AsGa3In2P4 in R3m by DFT-PBEsol => volume 23 Å^3/atom
As3GaIn3N in R3m, at 4 GPa by DFT-PBEsol => volume 23 Å^3/atom
CrRu4 in I4/m by SevenNet-l3i5 (machine-learned potential) => volume 14 Å^3/atom
Cl6GaInMn in P312, no spin by DFT-PBEsol => volume 25 Å^3/atom
NbPdSi in Pnma, +2.4% biaxial strain in the (010) plane by PET-OMAD-S (machine-learned potential) => volume 15 Å^3/atom
CNb2STe in P3m1 by optB88-vdW => volume 18 Å^3/atom
BaGa2PtZn in I-4m2 by AM05 => volume 21 Å^3/atom
As2CePd in P4/nmm by DFT-PBEsol => volume 19 Å^3/atom
Bi2CN2O2 in P-3m1, +1.2% biaxial strain in the (10-10) plane by DFT-r2SCAN => volume 16 Å^3/atom
MoReSe8VW in Pmm2 by rVV10 => volume 21 Å^3/atom
MgLi2SnSe4 in I-4 by DFT-r2SCAN => volume 26 Å^3/atom
Na2O3S in P21/c by DFT-PBEsol => volume 13 Å^3/atom; vs experimental value: Na2O3S (P-3): volume = 13.10 Å³/atom (diffraction)
chalcopyrite ZnGeP2 in I-42d, +1% uniaxial strain along [110] by DFT-PBEsol => volume 20 Å^3/atom; vs experimental value: unstrained ZnGeP2 (I-42d): volume = 20.05 Å³/atom (diffraction)
Hf3Pd2Al3 in P-62m, -2% uniaxial strain along [1-100] by DFT-HSE06 => volume 18 Å^3/atom
BaO3Ru in P63mc, -3% biaxial strain in the (10-10) plane by DFT-r2SCAN => volume 14 Å^3/atom; vs experimental value: unstrained BaO3Ru (R-3m): volume = 13.78 Å³/atom (diffraction)
Fe2MnSi in Pm-3m by DFT-r2SCAN (remark: not the ground state) => volume 11 Å^3/atom; vs experimental value: Fe2MnSi (Fm-3m): volume = 10.92 Å³/atom (diffraction)
Ta8Ru3Zn in P4/mmm, at 4 GPa by DFT-HSE06 => volume 16 Å^3/atom
Ti3Mo2Al in P4/mmm, at 4 GPa by r²SCAN+SOC => volume 16 Å^3/atom
MoNi3Pt4 in I4/mmm, at 4.5 GPa by DFT-r2SCAN => volume 13 Å^3/atom
Cd3ZnS4 in R-3m, at 12 GPa by DFT-PBEsol => volume 17 Å^3/atom
GdAgSe2 in I41md, at 1.5 GPa by MACE-MPA-0 (machine-learned potential) => volume 25 Å^3/atom
BaO6PbSn2 in Pmm2 by DFT-PBEsol => volume 14 Å^3/atom
Cu2Ni in Cmcm by EAM (force field) => volume 12 Å^3/atom
Au4BiIn2Sb in Amm2, -1.6% uniaxial strain along [010] by DFT-PBEsol => volume 22 Å^3/atom
Au11Mn3 in C2/m by SevenNet-l3i5 (machine-learned potential) => volume 17 Å^3/atom
Ag7Ga2 in P-3m1, +2% uniaxial strain along [0001] by r²SCAN-L => volume 18 Å^3/atom
SiTe in Cm by r²SCAN+rVV10 => volume 31 Å^3/atom
rock-salt CoO in Fm-3m, +0.8% biaxial strain in the (110) plane by rigid-ion Morse (force field) (remark: not the ground state) => volume 10 Å^3/atom; vs experimental value: unstrained CoO (Fm-3m): volume = 9.65 Å³/atom (diffraction)
NiPt3Te4 in Fmmm, +1% biaxial strain in the (001) plane by MACE-MPA-0 (machine-learned potential) => volume 27 Å^3/atom
Cd2Mg2S3Se in Cmm2 by DFT-r2SCAN => volume 25 Å^3/atom
MoPd2Ti3 in P-3m1, at 12 GPa by DFT-PBEsol => volume 14 Å^3/atom
Nb5NiRhV in Pmm2 by DFT-r2SCAN => volume 16 Å^3/atom